- ordered Hf0.5Zr0.5RhSb (R3m): HSEsol calculated band gap 1.51 eV
- wurtzite MgS: HSE06 hybrid DFT highest zone-centre vibration of the computed cell 352.0 cm⁻¹
- DyRu2P2 (I4/mmm): SevenNet-0 (machine-learned potential) (remark: without LO-TO splitting) highest zone-center phonon frequency 327 cm⁻¹
- BaN6 (Fddd): DFT (PBEsol) elastic Debye temperature 254.4 K
- TaNi2 (Cmcm), using the TaPt2 cell parameters: r2SCAN meta-GGA density of states within about 0.4 eV of the Fermi level 0.478 states/eV per atom, highest zone-centre vibration of the computed cell 181.6 cm⁻¹
- ZnO2 (Pa-3), +1% biaxial strain in the (110) plane: r2SCAN+D4 energy relative to the unstrained cell 1.645 meV/atom, mean in-plane stress, positive in tension 2.737 GPa
- MgH4O2Br2 (C2/m): DFT-LDA (remark: doubtful: it includes the strain energy of another functional's geometry) formation energy -1.50 eV per atom
- Zn2SbBr (I-42d): PET-MAD-S 1.6 (machine-learned potential) volume 28.3 Å³ per atom
- delafossite CuGaO2 (R-3m): r2SCAN meta-GGA lattice constant a 2.966 Å, lattice constant c 17.15 Å, density 6.302 g/cm³, mean distance to the nearest neighbour 1.884 Å, shortest distance from Cu to its first shell of neighbours 1.850 Å, longest distance from Cu to its first shell of neighbours 1.850 Å [experimental value: a = 2.977, c = 17.171 Å (delafossite), density 6.034 g/cm³ (X-ray)]
- alpha-quartz GeO2 (P3121), -1.5% biaxial strain parallel to (0001): r2SCAN meta-GGA strain normal to the (0001) plane 0.683 %
- BaMn2NAs (I4mm): optB86b-vdW+SOC density of states within about 0.2 eV of the Fermi level 0.545 states/eV per atom, largest spin moment on one atom 1.370 μB, largest orbital moment on one atom, in size 0.021 μB
- NaZn2AlS4 (I-42m): r2SCAN meta-GGA (remark: without LO-TO splitting) highest zone-center phonon frequency 445 cm⁻¹
- Na2BaS2 (I4/mmm): r2SCAN meta-GGA hole mass (harmonic mean over directions) 0.794 m_e
- W2MoS5Se (Cm): r2SCAN+D3(BJ) (remark: doubtful) mean electron effective mass 0.64 electron masses
- CdO (I4/m), uniaxial strain ∥ [100]: +2.4%: DFT (PBEsol) lowest optical phonon at the zone centre (negative if imaginary) 38.26 cm⁻¹
- Ni2Ga2Sn (P-3m1), -3% biaxial strain parallel to (0001): DFT (PBEsol) calculated band gap 0.00 eV
- CCl4 (I-42m): DFT-LDA volume 21.8 Å³ per atom
- Cs2K2BeAs2 (R-3m): SCAN volume 39.0 Å³ per atom
- orthorhombic SiS2 (Ibam), ε = +3% along [100], all other strain components zero: optPBE-vdW (remark: without LO-TO splitting) highest zone-center phonon frequency 594 cm⁻¹ [experimental value: unstrained SiS2 (bulk chain structure of edge-sharing tetrahedra, Ibam): highest zone-centre phonon 630 cm⁻¹ (Raman)]
- TiTaCu2Ge4 (P4mm): DFT (PBEsol) volume 14.7 Å³ per atom
- tetragonal AgGaS2, uniaxial strain ∥ [110]: -1.2%: MACE-MPA-0 (machine-learned potential) energy relative to the unstrained cell 0.575 meV/atom, uniaxial stress, positive in tension -0.691 GPa
- NaHTe (P21/m): HSE06 hybrid DFT volume 24.3 Å³ per atom
- Cd3HgZn2Te6 (Cm): DFT-LDA formation energy -0.34 eV per atom
- GaSiSb (P-3m1), using the GaGeSb cell parameters: DFT (PBEsol) lowest optical phonon at the zone centre (negative if imaginary) 42.64 cm⁻¹